Within PET-OMat-S (machine-learned potential), ScAuO2 [P63/mmc] (biaxial ε∥ = -1.5%, (0001) plane) is found to have a V/N of 13.9 Å³/atom. Within LAK, ordered Ge0.4Si0.6 [C2/m] is found to have a theoretical Eg^dir of 1.385 eV. InScYN3 [C2/m] (ordering with C2/m symmetry, 57% of pairs unlike) was studied in PET-OMAD-S (machine-learned potential), where its V/N equals 12.7 Å³/atom. Within DFT (r2SCAN), YBa2Cu3O7 [Pmmm] (+1% uniaxial strain along [100]) is found to have a σ_uniaxial (tensile > 0) of 1.423 GPa. Ga7AlP6Sb2 [Pm] (-2% biaxial strain in the (001) plane) was studied in WC (remark: doubtful: so small a gap may close between the k-points), where its theoretical VBM–CBM gap equals 0.05 eV. Within rev-vdW-DF2, MoSSe [P3m1] (remark: without LO-TO splitting) is found to have a highest Γ-point phonon frequency of 377 cm-1. In experiments on MoSSe (Janus 2H-type monolayer, P3m1), the highest zone-centre phonon is 441 cm⁻¹ (monolayer, 298 K, Raman). Within PET-OMat-S (machine-learned potential), ordered OsGe0.25Si0.75 [R3] (remark: without LO-TO splitting) is found to have a highest Γ-point phonon frequency of 460 cm-1. Within HSE06@PBE, Cs2SeBr6 [Fm-3m] is found to have a theoretical VBM–CBM gap of 2.53 eV. cubic LaAlO3 [Pm-3m] (at 9 GPa) was studied in HSE06@PBE, where its theoretical Eg^dir equals 5.389 eV. In experiments on LaAlO3 (R-3c) at ambient pressure, the band gap is 5.6 eV (single crystal, optical measurement). A 2D sheet of GeSe (uniaxially strained in-plane by -1.6%, normal to a shortest lattice vector) was studied in DFT (PBE) (remark: doubtful), where its ionization energy equals 6.01 eV. Within DFT (r2SCAN), Li2AlBZrO6 [R3m] is found to have a theoretical VBM–CBM gap of 3.58 eV. In2Au [Fm-3m] was studied in DFT (PBE), where its electronic density of states near the Fermi level (within about 0.2 eV) equals 0.349 states/eV per atom, its mean carrier speed at the Fermi energy equals 11.84 10⁵ m/s, its Hill-averaged shear modulus GH equals 17.87 GPa, its aggregate Young's modulus Y (VRH) equals 48.59 GPa, its elastic constant C11 equals 79.06 GPa and its elastic constant C12 equals 47.01 GPa. Al3CoRh4 [P3m1] was studied in PET-OMat-S (machine-learned potential), where its elastic constant C44 equals 74.70 GPa. In4NPAs2 [Cm] (+0.8% biaxial strain in the (001) plane) was studied in DFT (PBEsol), where its V/N equals 24.0 Å³/atom. ordered Ge0.25Si0.75O2 [Cmmm] was studied in PBE+D3(BJ), where its V/N equals 8.3 Å³/atom. Sb4As3I3 [C2/m] (biaxial ε∥ = -2%, (001) plane) was studied in DFT (LDA), where its electronic density of states near the Fermi level (within about 0.2 eV) equals 0.454 states/eV per atom, its strain energy equals 4.087 meV per atom and its mean in-plane stress (negative in compression) equals -0.996 GPa. CoNiB2 [P21/m] was studied in DFT (PBEsol), where its V/N equals 7.7 Å³/atom. A 2D sheet of WSSe was studied in DFT (PBE), where its theoretical VBM–CBM gap equals 1.70 eV. RuTiSr2O6 [P4/mmm] was studied in DFT (PBE), where its electronic density of states near the Fermi level (within about 0.2 eV) equals 0.349 states/eV per atom and its maximum local spin moment equals 0.054 Bohr magnetons. Within GFN1-xTB (tight binding), SiC [P63/mmc] is found to have a total energy with respect to the R3m structure of 195.4 meV per atom. VCr3Li3O8 [C2/m] was studied in DFT (r2SCAN), where its maximum local spin moment equals 2.840 Bohr magnetons. IrTa2ZrSi4 [Pm] was studied in DFT (PBE), where its electronic density of states near the Fermi level (within about 0.2 eV) equals 0.486 states/eV per atom. Within DFT (PBE), PbGe2Te3 [P-3m1] (biaxial ε∥ = +1%, (0001) plane) is found to have an out-of-plane strain ε⊥ for the (0001) orientation of -0.825 %. A 2D sheet of GaSe was studied in r2SCAN+D3(BJ), where its ionization energy equals 6.08 eV.